Computed values

We ran PET-OMAD-S (machine-learned potential) on Li2Ga in Cmcm and found that its formation enthalpy is -0.31 eV atom⁻¹. Experiment gives it a formation enthalpy of -73.8 kJ/mol, or -0.255 eV per atom (by direct reaction calorimetry).